Simulation summary

wurtzite InP (space group P63mc) by HSE06 hybrid DFT -> theoretical band gap 1.30 eV [experiment: InP (P63mc): band gap 1.42 eV (nanostructure, 300 K, photoluminescence)]
orthorhombic In2GaAs2Sb (space group No. 44) by AM05 -> theoretical band gap 0.00 eV
rhombohedral LaGaO3, -1.5% biaxial strain in the (0001) plane by r2SCAN meta-GGA -> theoretical band gap 4.78 eV [experiment: unstrained LaGaO3 (Pnma): band gap 4.4 eV]
YAlO3 (space group R32), -3% uniaxial strain along [0001], other dimensions held by HSE06@PBE -> theoretical band gap 5.95 eV